| compound | space group | system | lab value | method | calculated electronic band gap [eV] |
|---|---|---|---|---|---|
| Sc2MnBiO6 | R3 | - | - | DFT (PBE) | 0.00 |
| AgHF2 | R-3m | - | - | GW (G0W0 from PBE) | 4.81 |
| LiF | F-43m | at 6 GPa | LiF (rock-salt, Fm-3m) at ambient pressure: band gap = 14.0 eV (approximate) | GW (G0W0 from PBE) | 12.66 |
| GeSi2O6 | C2 | uniaxially strained by +2% along [001] | - | HSE06@PBE | 6.44 |
| CaAgGe | P-62m | biaxial ε∥ = +1.5%, (0001) plane | - | DFT (r2SCAN) | 0.00 |
| Si8C3Ge5 | Pm | - | - | SCAN | 0.00 |
| Sb | R-3 | - | Sb (amorphous): band gap = 0.1 eV | hybrid DFT (HSE06) | 0.00 |
| Sb2SeTe2 | R3m | +1.6% biaxial strain in the (0001) plane, other dimensions held | unstrained Sb2SeTe2 (R-3m): band gap = 0.34 eV (296 K, optical transmission) | PBE+D3(BJ) | 0.20 |